First-principles data

LiBeAs in P4/nmm by GGA-PBE => lattice constant a 3.753 Å, lattice constant c 6.217 Å; vs experiment: a = 3.749, c = 6.219 Å (ZrSiS type, single crystal, X-ray diffraction)
rhombohedral germanium monoselenide, neutral missing Se atom, cell size N_atoms = 32 by GGA-PBE => theoretical widest gap near the Fermi level 0.298 eV, theoretical gap between filled and empty levels 0.298 eV; vs experiment: undoped GeSe (orthorhombic, Pnma): band gap 1.14 eV (single crystal)
Au4In4SnSb3 in Amm2 by GGA-PBEsol (remark: doubtful) => energy of mixing from AuInSn and AuInSb in the Amm2 structure 2.145 meV/atom
In3GaO6 in R3 by GGA-PBEsol => highest zone-centre vibration of the computed cell 607.9 cm⁻¹, energy of mixing from In2O3 and Ga2O3 in the R-3c structure 19.14 meV/atom
rutile vanadium(IV) oxide, (100) surface, 6.9 Å thick layer by r²SCAN => work function 6.06 eV; vs experiment: VO2 (P21/c): work function 4.81 eV
wurtzite aluminium phosphide in P63mc, (11-20) surface, 5.8 Å thick layer by WC => ionization energy 5.82 eV
Hf3ZrO8 in Amm2 by r²SCAN => theoretical widest gap near the Fermi level 4.946 eV, theoretical gap between filled and empty levels 4.946 eV
HfGe2Si3N8 in C2, neutral missing Si atom (site 1 of 2), cell size N_atoms = 28 by PBE0@PBE => theoretical gap between filled and empty levels 2.563 eV
InGa3Se3S in P3m1, Hg atom occupying a Ga lattice site (next to 1 Ga and 3 Se), 8.33% Hg doping by PBE+D3(BJ) => lattice constant a 3.816 Å, lattice constant c 15.85 Å, mean distance from the doped site to its 4 nearest neighbours 2.626 Å, change in volume per atom 0.393 %
KMgP in Cmme, neutral H interstitial, biaxial ε∥ = -4.5%, (110) plane in the ordered lattice's basis, cell size 24 atoms by HSE06@PBE (remark: doubtful) => theoretical widest gap near the Fermi level 1.097 eV, net spin moment of the cell 1 μB
InSbSTe2 in R3m by PET-OMat-S+D3(BJ) (machine-learned potential) => volume 28.3 Å³ per atom
LuPd3 in Pm-3m, neutral Pd-on-Lu antisite, 32-atom cell by GGA-PBE (remark: doubtful) => density of states within about 0.4 eV of the Fermi level 0.661 states/eV per atom
Ag2ClBr in R-3m by GGA-PBEsol => volume 21.5 Å³ per atom
Ga8Se5Te3, 2D sheet by r²SCAN (remark: doubtful) => electron affinity 3.76 eV
Ga2AlN3 in Cm by GGA-PBEsol => lattice constant a 11.62 Å, lattice constant b 3.158 Å, lattice constant c 7.494 Å, β of the conventional cell 105.1 °
LuAl3 in P63/mmc, (0001) surface, 9.2 Å thick layer by LDA (remark: doubtful: it includes the strain energy of another functional's geometry) => surface energy 1.45 J/m²
TiSn2Si3O12 in P2 by r²SCAN+rVV10 (remark: doubtful) => hole mass (harmonic mean over directions) 2.937 m_e
fcc gold by PBE+D3 (remark: doubtful) => density of states within about 0.4 eV of the Fermi level 0.345 states/eV per atom
3C-carborundum, (110) surface, slab thickness 4.6 Å, H-passivated by GGA-PBEsol => ionization energy 5.23 eV
Li2CuO2 in Immm, (010) surface, 7.4 Å film by GGA-PBEsol => surface energy 0.68 J/m²
Mn2FeCo5 in I4/mmm by MACE-MPA-0 (machine-learned potential) => shear modulus (Hill average) 73.49 GPa, Young's modulus (Hill average) 193.2 GPa, highest zone-centre vibration of the computed cell 275.1 cm⁻¹, Poisson's ratio (Hill average) 0.315, longitudinal speed of sound in a polycrystal 5.742 km/s, transverse speed of sound in a polycrystal 2.985 km/s
YSc2In2N5 in R3m, neutral N vacancy (next to 3 In and 3 Sc), 30-atom cell, from the pure elements by GGA-PBE => formation energy 1.84 eV
NiCuAl2 in P4/mmm, (110) surface, 6.2 Å thick layer by GGA-PBE => density of states within about 0.2 eV of the Fermi level 0.425 states/eV per atom
LuNbO4 (lutetium orthoniobate) in P2/c, (001) surface, 10.4 Å thick layer by GGA-PBEsol => electron affinity 3.94 eV